Compound; Symmetry; Case; Theory; Remark; Result; experiment
Ga2Se3S2; Cm; -; PBEsol+D3; -; effective mass of electrons 0.28 m0; -
rhombohedral PdCo2Ni2Si10; #160; at p = 3 GPa; r2SCAN; -; near-Fermi-level density of states (DOS, window half-width ≈ 0.4 eV) 0.200 states/eV per atom; -
orthorhombic CoNi3Si8; #65; +2.25% (010) biaxial strain; PBEsol; -; "near-Fermi-level density of states (DOS, window half-width ≈ 0.4 eV) 0.211 states/eV per atom; elastic strain energy 7.472 meV atom⁻¹; ⟨σ∥⟩ (tension positive) 4.083 GPa"; -
rhombohedral MgTi3Ru4; #166; +1% (0001) biaxial strain; r2SCAN+SOC; -; atomic volume 15 Å3/atom; -
monoclinic C8H8BrNS2; #4; -; HSE06+D3(BJ); doubtful: it includes the strain energy of another functional's geometry; ΔHf 0.0 eV atom⁻¹; -
tetragonal Pd2AgSn; #123; -; WC; -; atomic volume 17 Å3/atom; -
In3Al2P5; R3m; -1% biaxial strain in the (11-20) plane; r2SCAN; -; atomic volume 23 Å3/atom; -
monoclinic Cu2In; #12; -; r2SCAN-L; -; near-Fermi-level density of states (DOS, window half-width ≈ 0.2 eV) 0.265 states/eV per atom; -
cubic Cu4Al; #198; +2% equibiaxial strain in (110), other strain components zero; PBEsol; doubtful; near-Fermi-level density of states (DOS, window half-width ≈ 0.4 eV) 0.312 states/eV per atom; -
21H-carborundum; -; -1% (0001) biaxial strain; DD-r2SCANH; -; theoretical bandgap energy 2.8 eV; unstrained SiC (4H, P63mc): band gap 3.23 eV (indirect)
trigonal FeSi2C6P6; #162; -; r2SCAN+rVV10; -; "G_Hill 18.99 GPa; aggregate Young's modulus Y (VRH) 48.50 GPa; VRH Poisson's ratio 0.277; aggregate compressional wave velocity VP 5.169 km/s; isotropic aggregate VS 2.871 km/s; θD from elastic constants 364.8 K"; -
SbF3; P63/mmc; -; HSE03; doubtful; directional harmonic mean hole mass ⟨1/mh*⟩⁻¹ 1.699 m0; -
TiNb3Ga4; Pmm2; +1% biaxial strain in the (001) plane; r2SCAN; -; "largest Nb–ligand distance in the first coordination shell 3.225 Å; strain along the (001) plane normal -0.646 %"; -
monoclinic C8H5NiS5; #4; at p = 6 GPa; HSE06+D3(BJ); -; magnetization M 0.1 Bohr magnetons per atom; -
Hg2Zn3Te5; I-4m2; +3% biaxial strain in the (001) plane; SevenNet-l3i5 (machine-learned potential); -; "elastic strain energy 7.172 meV atom⁻¹; ⟨σ∥⟩ (tension positive) 1.172 GPa"; -
orthorhombic La3CP; #63; -; r2SCAN; -; "near-Fermi-level density of states (DOS, window half-width ≈ 0.2 eV) 0.856 states/eV per atom; G_Hill 32.22 GPa; aggregate Young's modulus Y (VRH) 81.64 GPa; VRH Poisson's ratio 0.267; aggregate compressional wave velocity VP 4.059 km/s; isotropic aggregate VS 2.289 km/s"; -
rhombohedral PtTi; #166; -; PBEsol; -; "near-Fermi-level density of states (DOS, window half-width ≈ 0.4 eV) 1.239 states/eV per atom; ΔE relative to P213 206.3 meV atom⁻¹"; -
LaYScAlO6; R3; -1.5% uniaxial strain along [11-20], other dimensions held; HSE06; -; theoretical bandgap energy 6.0 eV; -
tetragonal Zr3W2; #139; -; rMS-RPBEl; -; ΔHf 0.2 eV atom⁻¹; -
rhombohedral W7Co6; #166; -; PET-OMAD-S (machine-learned potential); -; atomic volume 13 Å3/atom; -
monoclinic ZnSb2O6 (zinc antimonate); #12; -; HSE06; -; "theoretical smallest direct gap 2.690 eV; directional harmonic mean hole mass ⟨1/mh*⟩⁻¹ 3.777 m0"; ZnSb2O6 (tri-rutile, P42/mnm): band gap 3.38 eV (single crystal, optical absorption)
orthorhombic ordered In1.5Al0.5NAs; #25; -; HSE06; -; theoretical bandgap energy 0.0 eV; -
rhombohedral Ag2Te3; #166; -; r2SCAN+D3(BJ); -; "cell length a 4.166 Å; unit-cell parameter c 25.27 Å; theoretical density 7.851 g cm⁻³; average nearest-neighbor distance ⟨dNN⟩ 2.865 Å"; -
monoclinic AlB2N3; #12; at p = 1.5 GPa; vdW-DF; -; effective mass of electrons 0.68 m0; -
trigonal PtSn2V2S10; #164; -; rev-vdW-DF2; -; ΔHf -0.6 eV atom⁻¹; -
monoclinic Sr2MgCl6; #12; -; r2SCAN; -; "cell length a 12.00 Å; b-axis lattice constant 4.087 Å; unit-cell parameter c 9.326 Å; theoretical density 2.995 g cm⁻³; average nearest-neighbor distance ⟨dNN⟩ 2.643 Å; interaxial angle β in the conventional cell 91.69 °"; -
orthorhombic SrPbGeSe4; #40; applied [100]–[010] shear of +3.6%; MN12-SX; -; "absorption edge at α = 10 μm⁻¹ 2.694 eV; reflectivity at 589 nm 26.30 %; RI at 589 nm 3.106; optical extinction coefficient at a wavelength of 589 nm 0.001; RI at 193 nm 1.975; optical extinction coefficient at a wavelength of 193 nm 1.980"; -
orthorhombic ZrPdSi; #62; at p = 4 GPa; r2SCAN; -; atomic volume 16 Å3/atom; -
Zn2SSe; R3m; -; MACE-MPA-0 (machine-learned potential); -; atomic volume 22 Å3/atom; -
HfTaAl; P63/mmc; -; mBEEF; -; near-Fermi-level density of states (DOS, window half-width ≈ 0.2 eV) 0.376 states/eV per atom; -
inverse Heusler Mn2CoGe; F-43m; -1.5% biaxial strain in the (001) plane; PBEsol; -; atomic volume 11 Å3/atom; -
orthorhombic ordered CrSeCl0.5I0.5; #25; +2% (001) biaxial strain; HSE12s; -; largest local spin magnetic moment μ_spin 3.218 Bohr magnetons; -